According to DFT (PBE), Ba2BiTaO6 in R-3 (-2% (0001) biaxial strain) has a computed smallest direct gap of 2.628 eV. In the lab, Ba2BiTaO6 (R-3) shows a band gap of 3.2 eV (film, 40 nm, optical absorption).
At the DFT (PBEsol) level, LiLaCdAs2 in Pmmm (external pressure of 5 GPa) shows a volume of 19.7 Å³/atom.
At the PET-OMAD-S (machine-learned potential) level, Mg4ZrSnSi2N8 in P1 shows an energy of formation of -1.07 eV/atom.
At the DFT (PBEsol) level, ordered Sn0.125Si0.875 in Pmm2 shows a volume of 21.6 Å³/atom.
At the r²SCAN+D3(BJ)-ATM level, ordered Zr0.8Hf0.2O2 in Immm shows a mean electron mass of 0.89 m_e.
At the DFT (PBEsol) level, Ge5HfN8 in I-4 shows a mean electron mass of 0.20 m_e.
At the DFT (PBE) level, cubic SrTiO3 in Pm-3m shows a volume of 12.2 Å³/atom. In the lab, it shows a volume of 11.85 Å³/atom (diffraction).
At the DFT (PBEsol) level, Ca3GaN3 in P4/mmm shows a density of states within about 0.2 eV of the Fermi level of 0.229 states/eV per atom.